Computed values

Task: estimate the r2SCAN meta-GGA result for AuAlSe$_2$ (R$\bar{3}$m).
Answer: crystal density 6.921 g/cm³, mean nearest-neighbor separation 2.448 angstrom, a 3.752 angstrom, unit-cell parameter c 22.54 angstrom and ⟨d⟩ from the Se site to its 4 NNs 2.515 angstrom

Q: What does GGA-PBEsol give for NbWGe$_2$Si$_2$ (C2/m)?
A: The longitudinal sound speed in the polycrystalline material is 6.583 km/s, the transverse sound velocity v$_t$ of the polycrystalline aggregate is 4.102 km/s and the Debye temperature from elastic constants is 550.1 K.

As measured, AgAlS2 (chalcopyrite, I-42d) has a band gap of 3.13 eV.
Task: estimate the mTASK result for AgAlS2 (R-3m).
Answer: computed band-gap energy 3.11 eV

Q: What does r2SCAN meta-GGA give for Mg$_3$Zn$_3$S$_2$Te$_3$Se (Cm) (+1% uniaxial strain along [010])?
A: The a is 18.13 angstrom, the lattice constant b is 4.250 angstrom, the unit-cell parameter c is 8.487 angstrom, the crystal density is 4.153 g/cm³, the mean nearest-neighbor separation is 2.502 angstrom and the shortest Mg–neighbor distance in the first coordination shell is 2.501 angstrom.

Task: estimate the N12 result for Zn$_3$GeN (Pm$\bar{3}$m).
Answer: formation energy 0.38 eV/atom

In the lab, K3VO4 (I-42m) shows a volume of 17.82 Å³/atom (diffraction).
Task: estimate the GGA-PBEsol result for K$_3$VO$_4$ (Imm2).
Answer: mean atomic volume 19.2 Å^3/atom

Q: What does HSE06 hybrid DFT give for Au$_3$AgZn$_2$ (P4/mmm) (on the lattice of Au3AgCu2)?
A: The electronic DOS in a window of about ±0.2 eV centered on the Fermi energy is 0.252 states/eV per atom.

Q: What does r2SCAN meta-GGA give for CaMgSe2 (Cmcm)?
A: The computed band-gap energy is 2.94 eV.

Task: estimate the WC result for ordered Mg$_{0.75}$Zn$_{0.25}$O (Pm$\bar{3}$m) (-1.5% uniaxial strain along [111]).
Answer: computed band-gap energy 2.32 eV

Task: estimate the GGA-PBEsol result for Ca2ZrSnN4 (P2/m) (remark: doubtful).
Answer: static relative permittivity 65.5

Q: What does SevenNet-0 (machine-learned potential) give for Hf4NiCu (P4/mmm) (remark: without LO-TO splitting)?
A: The top zone-centre optical mode is 155 cm⁻¹.

Experimentally, BeTe (zinc blende, F-43m) has a smallest direct gap of 4.1 eV (300 K, optical reflection).
Q: What does DFT-LDA give for wurtzite BeTe (P6$_3$mc)?
A: The computed minimum direct band gap is 2.710 eV.

Q: What does HSE06 hybrid DFT give for ordered Hg$_{0.375}$Zn$_{0.625}$S$_{0.625}$Se$_{0.375}$ (P3m1) (+2.4% biaxial strain in the (0001) plane, other dimensions held)?
A: The computed band-gap energy is 0.79 eV.

Q: What does MACE-MPA-0 (machine-learned potential) give for LaZnSi (P6$_3$/mmc) (remark: without LO-TO splitting)?
A: The top zone-centre optical mode is 286 cm⁻¹.

Task: estimate the rVV10 result for GeBiTe$_3$ (R$\bar{3}$).
Answer: arithmetic mean of the Voigt and Reuss shear moduli 13.94 GPa, E$_{Hill}$ 35.68 GPa, elastic stiffness coefficient c$_{11}$ 57.81 GPa, elastic stiffness coefficient c$_{12}$ 18.48 GPa, elastic stiffness coefficient c$_{13}$ 17.69 GPa and elastic stiffness coefficient c$_{33}$ 31.11 GPa

Task: estimate the PET-OMat-S (machine-learned potential) result for BaZnCd (C2/m).
Answer: mean atomic volume 30.2 Å^3/atom